DFT results

Task: estimate the r2SCAN+U result for Cs16Li16Co7BO32 (P1).
Answer: shear modulus 20 GPa and Young's modulus 51 GPa

Task: estimate the r²SCAN result for a neutral N vacancy in BeSiN2 (Pca21).
Answer: change of the net moment by a vacancy 1 μB

Q: What does r²SCAN give for Ga3Hf5 (P6_3/mcm)?
A: The formation energy is -0.51 eV per atom.
Experimentally, it has a formation enthalpy of -363.2 kJ/mol (298 K, direct synthesis calorimetry).

Task: estimate the r²SCAN result for PtNi3Si4(012) (P2_1/m) (remark: on (012), C next to Si, H to Pt and Si).
Answer: barrier to splitting gaseous CH4 in r2SCAN 1.11 eV and transition-state energy for splitting CH4 in r2SCAN 1.11 eV

Task: estimate the r²SCAN result for RhNb (Pmma).
Answer: volume 15.7 Å³ per atom
In the lab, RhNb (P4/mmm) shows a volume of 15.38 Å³/atom (diffraction).

Q: What does r²SCAN give for KHf7TaC2N8 (Pm)?
A: The formation energy is -1.57 eV per atom.

Q: What does HSE06, as a correction to r2SCAN give for ZrLa2CaO6(010) (P2_1/c) (against: GaAs) (remark: about 0.3 eV less on a face of like energy)?
A: The ionisation energy by HSE06 is 6.65 eV and the electron affinity by HSE06 is 0.50 eV.

Q: What does DD-r2SCANH with spin-orbit coupling give for selenium dioxide (SeO2) (I4/m)?
A: The theoretical band gap is 7.33 eV.

Q: What does HSE give for Ca5Ba3Na2B6N12 (P-1)?
A: The theoretical band gap is 3.47 eV.

Task: estimate the HSE result for Hg3Cd4O7HCl (P2/m).
Answer: theoretical band gap 2.22 eV

Q: What does r²SCAN give for La5YO8(NO3)2 (P-1)?
A: The formation energy is -2.67 eV per atom.

Task: estimate the r²SCAN result for the (01-18) surface of SrLa2O3S (R3m).
Answer: surface energy 0.79 J/m²

Task: estimate the r2SCAN+U+rVV10 result for copper selenate (CuSeO4) (Pnma).
Answer: formation energy -0.79 eV per atom
Experiment gives CuSeO4 (phase not stated) a formation enthalpy of -114.36 kcal/mol, or -0.82652 eV/atom (298 K).

Task: estimate the r²SCAN result for the (112) surface of FeVO4 (Cmcm).
Answer: surface energy 0.61 J/m²

Task: estimate the r²SCAN result for Sr4La2Bi2Mg3NiTa4O24 (P-1) (remark: the magnetic order is undecided).
Answer: lead of parallel spins over the best other order 0.0 meV per magnetic atom

Q: What does r²SCAN give for Ga4Pt3Cs (P4/mmm)?
A: The volume is 23.0 Å³ per atom.